First-principles data

Formula	Symmetry	Case	experimental value	Functional	Remark	Result
Pd2CaGe2	I4/mmm, no. 139	keeping the CaNi2Ge2 lattice	-	DFT (PBE)	-	D(E) averaged from about 0.2 eV below to about 0.2 eV above E_F 0.533 states/eV per atom
IrRhAl2	P4/mmm	-	-	PET-OMat-S (machine-learned potential)	-	lowest zone-center optical phonon frequency (negative if imaginary) 131.8 cm⁻¹
MoW3O12	I4mm, no. 107	-0.5% equibiaxial strain in (001)	-	DFT (PBEsol)	-	volume 14 Å^3/atom
SnSi3C2Ge2	Pmm2, no. 25	-	-	GFN1-xTB (tight binding)	-	D(E) averaged from about 0.2 eV below to about 0.2 eV above E_F 0.214 states/eV per atom; G_H 44.75 GPa; E_Hill 118.9 GPa; Poisson's ratio (Hill) 0.329; polycrystalline longitudinal elastic wave velocity v_l 6.127 km/s; S-wave velocity of the polycrystalline material 3.095 km/s
SiC (silicon carbide)	P6_3/mmc, no. 194	-	-	DFT (PBE)	doubtful: it includes the strain energy of another functional's geometry	ΔE (vs. P63mc phase) 783.2 meV/atom
elpasolite ScNaRb2F6	-	-	-	HSE06 hybrid DFT	-	theoretical E_g (direct) 9.313 eV
MoLa2O6	P-31m, no. 162	-	-	PET-OMat-S (machine-learned potential)	without LO-TO splitting	top zone-centre optical mode 716 cm⁻¹
alpha-quartz silica	-	-	-	DFT-LDA	-	E − E_rutile -4.12 meV/atom
Bi (bismuth)	Fm-3m, no. 225	-	Bi (R-3m): volume = 35.38 Å³/atom (diffraction)	PBEsol+SOC	-	volume 31 Å^3/atom
Rh2O3(II)-type gallium oxide	-	-2.4% equibiaxial strain in (001)	Ga2O3 (β, C2/m): electron mass = 0.284 m_e (single crystal, 300 K, isotropic, no detectable anisotropy, n-type, optical Hall effect)	DFT (PBEsol)	-	electron effective mass m* 0.23 m_0
Al4PAs2Sb	Pmm2	-	-	PBE+D4	-	E_form -0.4 eV atom⁻¹
Li8SiGeO8	Amm2, no. 38	-	-	rigid-ion Morse (force field)	-	volume 10 Å^3/atom